Task: estimate the r2SCAN result for cubic SrRuO₃ (Pm3̄m) (external pressure of 5 GPa).
Answer: magnetic moment 0.41 μB per atom
Experimentally, SrRuO3 (orthorhombic perovskite, Pnma) at ambient pressure has a saturation moment per atom of 0.28 μB.

Task: estimate the PBEsol result for Cs2PbSnBr5Cl (Amm2).
Answer: mean atomic volume 38.7 Å³ per atom

Q: What does HSE03 give for K₂CdH₂Br₂ (P4/mmm)?
A: The calculated band gap is 1.16 eV.

Task: estimate the r2SCANh result for hafnium zirconium molybdenum oxide (Hf₂ZrMoO₈) (Amm2).
Answer: calculated band gap 2.69 eV

Task: estimate the r2SCAN result for chalcopyrite AgGaSe₂.
Answer: mean atomic volume 24.9 Å³ per atom
Experimentally, AgGaSe2 (I-42d) has a volume of 24.26 Å³/atom (diffraction).

Task: estimate the r2SCAN result for niobium tungsten titanium oxide (NbWTi₂O₈) (Immm) (under uniaxial strain of +4.5% in the [100] direction).
Answer: mean atomic volume 11.2 Å³ per atom

Task: estimate the GFN1-xTB (tight binding) result for SiGe (P6₃mc) (-3% isotropic strain within the (0001) plane) (remark: without LO-TO splitting).
Answer: highest optical phonon frequency at Γ 481 cm⁻¹
Experimentally, Si0.5Ge0.5 (diamond-type random alloy, Fd-3m) has a highest zone-centre phonon of 490 cm⁻¹ (film, 300 K, Raman scattering).

Q: What does PBE give for vanadium oxide (V₂O₃) (R3̄m) (+0.8% isotropic strain within the (0001) plane)?
A: The density of states within about 0.2 eV of the Fermi energy is 0.420 states/eV per atom.